{"compound": "rock-salt InN", "space_group": "Fm-3m", "system": "neutral N vacancy, 32-atom cell, In-rich", "method": "PET-MAD-S 1.6 (machine-learned potential)", "defect formation energy [eV]": 1.52}
{"compound": "Ga3Sb2P", "space_group": "Imm2, no. 44", "system": "(010) slab, d_slab = 18.7 Å", "method": "DFT (r2SCAN)", "calculated band gap [eV]": 0.52}
{"compound": "Li2InAlS4", "space_group": "I-4, no. 82", "system": "neutral lithium vacancy defect (Vac(Li)) (site 2 of 2), cell size N_atoms = 32", "method": "DFT (PBEsol)", "net spin moment of the cell [μB]": 0.998, "largest spin moment on one atom [μB]": 0.122}
{"compound": "TiGeO4", "space_group": "Cmmm, no. 65", "system": "(100) slab, d_slab = 6.4 Å", "method": "rigid-ion Morse (force field)", "surface energy [J/m²]": 1.71}
{"compound": "TiGa3", "system": "film, in (100) orientation,, with a thickness of about 8 Å", "method": "DFT (PBEsol)", "lattice constant a [Å]": 3.757, "lattice constant b [Å]": 8.699, "mean distance to the nearest neighbour [Å]": 2.673, "height between the outermost atoms [Å]": 5.826}
{"compound": "α-Ti", "space_group": "P63/mmc, no. 194", "system": "(11-20) slab, d_slab = 4.4 Å", "method": "DFT (PBE)", "surface energy [J/m²]": 1.87, "lab value": "Ti (P63/mmc): mean surface energy 1.7 J/m²"}
{"compound": "ordered Mg0.5Zn0.5Se", "space_group": "P3m1, no. 156", "system": "(11-20) slab, d_slab = 6.1 Å", "method": "DFT (PBEsol)", "mean distance to the nearest neighbour [Å]": 2.432, "distance between the film's outermost nuclei [Å]": 4.488, "shortest distance between two atoms [Å]": 2.365}
{"compound": "MoPt2", "space_group": "Immm", "system": "(001) surface, 4.1 Å film", "method": "optB88-vdW", "work function [eV]": 5.86}
{"compound": "YPbPSe", "space_group": "P4/mmm, no. 123", "method": "DFT (PBE)", "density of states within about 0.4 eV of the Fermi level [states/eV per atom]": 0.068}
{"compound": "BiSb3Te6", "system": "arsenic incorporated on the tellurium sublattice (As(Te)) (site 3 of 6) in a sheet, 1/18 substitution", "method": "DFT (PBEsol)", "lattice constant a [Å]": 4.225, "lattice constant b [Å]": 23.69, "height between the outermost atoms [Å]": 3.940, "mean distance from the doped site to its nearest neighbour [Å]": 2.617, "change in area per atom [%]": -1.215}
{"compound": "Ta3Nb3C5N", "space_group": "C2, no. 5", "method": "DFT (PBE)", "remark": "doubtful: the cell and its end members may not have kept one structure", "energy of mixing from TaNbN2 and TaNbC2 in the C2 structure [meV/atom]": -20.69}
{"compound": "Si2AsP", "system": "sheet", "method": "DFT (PBE)", "lattice constant a [Å]": 3.616, "lattice constant b [Å]": 20.96, "height between the outermost atoms [Å]": 4.800}
{"compound": "GdB12", "space_group": "Fm-3m, no. 225", "method": "DFT (PBEsol)", "volume [Å³ per atom]": 8.0}
{"compound": "Bi2Sb2S3Te2Se", "space_group": "Cm, no. 8", "method": "revPBE+D3(BJ)", "calculated band gap [eV]": 0.37}
{"compound": "ordered Ga0.5Al0.5N", "space_group": "P3m1, no. 156", "system": "(11-20) slab, d_slab = 6.3 Å", "method": "DFT-LDA", "electron affinity [eV]": 4.00}
{"compound": "w-BN", "space_group": "P63mc, no. 186", "method": "SevenNet-0 (machine-learned potential)", "energy of formation [eV per atom]": -1.24, "lab value": "formation enthalpy -263.2 kJ/mol (powder, 298.15 K, fluorine bomb calorimetry)"}
{"compound": "YSc5N6", "space_group": "P2/m, no. 10", "method": "PET-MAD-S 1.6+D3(BJ) (machine-learned potential)", "energy of formation [eV per atom]": -2.24}
{"compound": "alpha-Si3N4", "system": "neutral silicon interstitial (Si(i)), supercell size: 28 atoms, chemical potential limit: N-rich", "method": "DFT (PBE)", "defect formation energy [eV]": 8.34}
{"compound": "Pd7Ga3", "space_group": "C2/m, no. 12", "system": "(010) slab, d_slab = 4.1 Å", "method": "vdW-DF", "remark": "doubtful: it includes the strain energy of another functional's geometry", "surface energy [J/m²]": 1.22}
{"compound": "GaVC2", "space_group": "R3m, no. 160", "system": "neutral antisite vanadium on the gallium sublattice, cell size N_atoms = 28", "method": "DFT (PBE)", "net spin moment of the cell [μB]": 0.004, "largest spin moment on one atom [μB]": 0.001}
{"compound": "K3B2Nb3O12", "space_group": "P31m", "system": "Cs substituting for K, 1 in 6", "method": "DFT (r2SCAN)", "lattice constant a [Å]": 8.826, "lattice constant c [Å]": 3.976, "mean distance from the doped site to its 17 nearest neighbours [Å]": 3.141, "change in volume per atom [%]": 1.002}
{"compound": "MgZnSi2As4", "space_group": "I-4", "method": "DFT (PBEsol)", "calculated widest gap near the Fermi level [eV]": 1.075, "calculated gap between filled and empty levels [eV]": 1.075}
{"compound": "ordered W0.5Mo0.5O3", "space_group": "P4cc, no. 103", "system": "neutral oxygen vacancy defect (Vac(O)) (next to 1 W), cell size N_atoms = 32", "method": "DFT (PBEsol)", "remark": "doubtful", "largest shift of a host atom [Å]": 0.598}
{"compound": "C54 TiSi2", "space_group": "Fddd", "system": "(001) surface, 4.2 Å film", "method": "PW91", "work function [eV]": 4.00, "lab value": "TiSi2 (Fddd): work function 4.53 eV (photoemission in ultrahigh vacuum)"}
{"compound": "Ti4C3", "space_group": "C2/m", "system": "under +3% of biaxial strain in the (10-10) plane", "method": "DFT (r2SCAN)", "density of states within about 0.4 eV of the Fermi level [states/eV per atom]": 0.600}
{"compound": "RuNiGe2", "space_group": "Pmn21", "system": "(010) surface, 5.6 Å film", "method": "DFT (PBEsol)", "surface energy [J/m²]": 2.49}
{"compound": "MgZn2S3", "space_group": "P3m1, no. 156", "system": "tin incorporated on the zinc sublattice (Sn(Zn)) (site 1 of 2), +1% biaxial strain in the (0001) plane (cubic {111}), 1 in 8 substituted", "method": "PBE+D3(BJ)", "remark": "doubtful: it includes the strain energy of another functional's geometry", "substitution energy [eV]": 1.94}
{"compound": "PbCdSSe", "space_group": "R3m, no. 160", "system": "(11-20) slab, d_slab = 8.5 Å", "method": "DFT (r2SCAN)", "remark": "doubtful: it includes the strain energy of another functional's geometry", "surface energy [J/m²]": 0.32}
{"compound": "Zn2InGaAl2O8", "space_group": "C2/m, no. 12", "method": "SevenNet-l3i5 (machine-learned potential)", "transverse speed of sound in a polycrystal [km/s]": 3.780, "elastic Debye temperature [K]": 567.3}
{"compound": "ReRu", "space_group": "R-3m", "method": "RPBE", "remark": "doubtful: it includes the strain energy of another functional's geometry", "energy of formation [eV per atom]": 0.07}
{"compound": "Au", "space_group": "Fm-3m", "method": "DFT (PBE)", "volume [Å³ per atom]": 18.2, "lab value": "volume 16.96 Å³/atom (diffraction)"}
{"compound": "Ti2PBr", "space_group": "P-6m2, no. 187", "method": "DFT (PBE)", "energy of formation [eV per atom]": -0.84}